First-principles data

Pt2CoAl3 (P4/mmm, tetragonal), uniaxial strain ∥ [110]: +1.5% by r2SCAN+SOC → mean atomic volume 13 Å³ per atom
BaIrF6 (R-3m, rhombohedral), (11-20) in-plane biaxial strain of +0.75% by SevenNet-l3i5 (machine-learned potential) → mean atomic volume 16 Å³ per atom [observed: unstrained BaIrF6 (R-3): volume 14.38 Å³/atom (293 K, diffraction)]
Mg2CdHgSe4 (I-4, tetragonal) by HSE06 → mean atomic volume 28 Å³ per atom
Pd4PtAg4 (I4/mmm) by SG4 → mean atomic volume 15 Å³ per atom
SrAgSn3 (I4mm, tetragonal) by r2SCAN → mean atomic volume 28 Å³ per atom
Cu3Au-type TiIr3, (001) in-plane biaxial strain of +2% by SevenNet-0 (machine-learned potential) → mean atomic volume 15 Å³ per atom [observed: unstrained TiIr3 (Pm-3m): volume 14.36 Å³/atom (diffraction)]
SnGeSeTe (P2_1/m, monoclinic), uniaxial strain ∥ [010]: +1% by r2SCAN+rVV10 → mean atomic volume 28 Å³ per atom
MnPd2Pb (Fm-3m, cubic) by r2SCAN → mean atomic volume 17 Å³ per atom
Zn7S3Te4 (Imm2, orthorhombic) by PET-OMat-S (machine-learned potential) → mean atomic volume 25 Å³ per atom
Pd3PtAg2S6 (P-3m1, trigonal), external pressure of 4 GPa by HSE06 → mean atomic volume 18 Å³ per atom
K2HSeI (P2_1/m, monoclinic) by PBEsol → mean atomic volume 32 Å³ per atom
Ca4H5F3 (P-43m, cubic) by MS2 → mean atomic volume 13 Å³ per atom
W2Mo (P4/mmm) by EAM (force field) → mean atomic volume 16 Å³ per atom
RbAgBr2 (R-3m, rhombohedral) by r2SCAN0+SOC → mean atomic volume 31 Å³ per atom
In4AlSb5 (Imm2, orthorhombic) by PBEsol → mean atomic volume 33 Å³ per atom
RhPdZnAl (P4mm, tetragonal), external pressure of 6 GPa by N12 → mean atomic volume 13 Å³ per atom
AlAu (P-6m2, hexagonal), 3/3 superlattice by CHGNet 0.3.0 (machine-learned potential) → mean atomic volume 18 Å³ per atom
Zr2Sn (P6_3/mmc, hexagonal) by r2SCAN+SOC → mean atomic volume 22 Å³ per atom
MgSnO3 (C2/m, monoclinic) by r2SCAN → mean atomic volume 12 Å³ per atom
D022 NbAl3 (I4/mmm, tetragonal) by PBEsol → mean atomic volume 16 Å³ per atom
CuPt-ordered InAlP2, (0001) in-plane biaxial strain of -2% by r2SCAN → mean atomic volume 22 Å³ per atom
CaBi2ZrO6 (R3), at 3 GPa by PBEsol → mean atomic volume 14 Å³ per atom
La10CuAu (I4/mmm) by PET-OMat-S (machine-learned potential) → mean atomic volume 33 Å³ per atom
InGa5AlP7 (R3m, rhombohedral) by r2SCAN0+SOC → mean atomic volume 21 Å³ per atom